Simulation summary

HfTiGeSi3 (C2), (100) surface, 6.4 Å film / PBEsol / WF 4.17 eV
NbMnAs2 (P-3m1) / MACE-MPA-0 (machine-learned potential) / formation enthalpy -0.41 eV atom⁻¹
1T-PtSe2, nanosheet, number of layers: 5 / PBE+D3(BJ) / cleavage energy 0.73 J/m^2
Ta5NbN6 (Pm) / PBEsol / DOS within ~0.4 eV of EF 0.113 states/eV per atom
Cd3Br4Cl2 (P-1) / r²SCAN+D3(BJ) (remark: doubtful) / hole effective mass (harmonic mean over directions) 1.220 mₑ
ordered ZnS0.5Se0.5 (P3m1), (11-20) slab, 5.9-Å-thick slab / PBE / surface energy per unit area 0.32 J/m^2
GeSc2SeS3 (Imm2) / PET-OMAD-S (machine-learned potential) / modulus of rigidity (Hill average) 39.29 GPa / E_Hill 97.99 GPa / largest normal-mode wavenumber at the simulation cell's Brillouin-zone center 306.7 1/cm / mixing energy relative to GeSc2Se4 and GeSc2S4 in the I-4m2 structure 19.84 meV atom⁻¹ / ν (Hill average) 0.247 / longitudinal sound velocity vl (polycrystalline) 5.483 km/s
alpha-cristobalite SiO2 (P41212), neutral vacancy on the Si sublattice, 24-atom supercell, Si-rich conditions / PBEsol (remark: doubtful: it includes the strain energy of another functional's geometry) / energy of formation 16.10 eV
willemite-II Si3N4 (I-43d), neutral vacancy on the Si sublattice, 28-atom supercell, N-rich conditions / PET-OMat-S (machine-learned potential) / energy of formation 7.61 eV
In2Sc5N7 (R-3m), Ti-for-Sc substitution (site 1 of 3), 6.67% Ti substitution / PBEsol / theoretical largest energy gap near the Fermi level 0.517 eV / theoretical HOMO-LUMO energy gap ΔEHL 0.000 eV
TaNbSe2Te2 (P-6m2), In substituting for Nb, 25% In / r²SCAN+rVV10 / DOS within ~0.4 eV of EF 0.579 states/eV per atom
ordered W0.5Mo0.5O3 (P4mm), Nb-for-W substitution, 1 out of 4 / PBE (remark: doubtful: the cell's symmetry or starting geometry may have kept it from a lower structure) / total magnetic moment per cell 0.107 μB / maximum local spin moment 0.006 μB
TaWN2 (P-6m2), neutral vacancy on the W sublattice, pure-element reservoirs, 36-atom supercell / PBEsol / energy of formation -1.88 eV
Pb6S5Se (P2/m), neutral Se-on-S antisite (site 3 of 3), cell size N_atoms = 24 / HSE06@PBE / theoretical largest energy gap near the Fermi level 0.724 eV / theoretical HOMO-LUMO energy gap ΔEHL 0.724 eV
ordered NiGe0.5Si0.5 (P21/m) / SevenNet-0 (machine-learned potential) / modulus of rigidity (Hill average) 34.59 GPa / E_Hill 96.19 GPa
Ga2Te5 (I4/m), (100) surface, 7.9 Å film / PBE / surface energy per unit area 0.18 J/m^2
AgGaO2 (P3m1) / WC / V/N 13.4 A^3/atom; vs measured: AgGaO2 (Pna21): volume 13.59 Å³/atom (293 K, diffraction)
SnIn5 (C2/m) / PBEsol / unit-cell edge length a 16.60 Å / b 3.406 Å / length of lattice vector c 5.554 Å / mass per unit volume 7.557 g/cm^3 / average nearest-neighbor distance ⟨dNN⟩ 3.246 Å / lattice angle β of the conventional cell 104.3 degrees
WTa (Pm-3m), (1 1 0) slab, 13.8-Å-thick slab / MACE-MPA-0 (machine-learned potential) / surface energy per unit area 2.95 J/m^2
Ni4Fe (C2/m), (1 0 0) slab, 10.8-Å-thick slab / optB88-vdW (remark: doubtful: it includes the strain energy of another functional's geometry) / surface energy per unit area 2.70 J/m^2
Ga2AlSb3 (P3m1), (11-20) surface, 8.8 Å film / r2SCAN / ionization energy 4.86 eV
IrRu, (110)-cut slab, film thickness ~8 Å, {100}-oriented with respect to the parent cubic axes, Ni in place of the outermost Ir / PBEsol / average nearest-neighbor distance ⟨dNN⟩ 2.508 Å / thickness between the outermost atoms 5.414 Å / distance from a substituted site to the nearest host atom in the film 2.483 Å
ordered In0.25Ga0.75Se (P3m1), Zn-for-Ga substitution (site 2 of 3), 1 out of 12 / SevenNet-0+D3(BJ) (machine-learned potential) / substitutional energy 0.55 eV
Nb2TiCN2 (I4mm), (1 1 0) slab, 8.8-Å-thick slab / rev-vdW-DF2 / WF 3.60 eV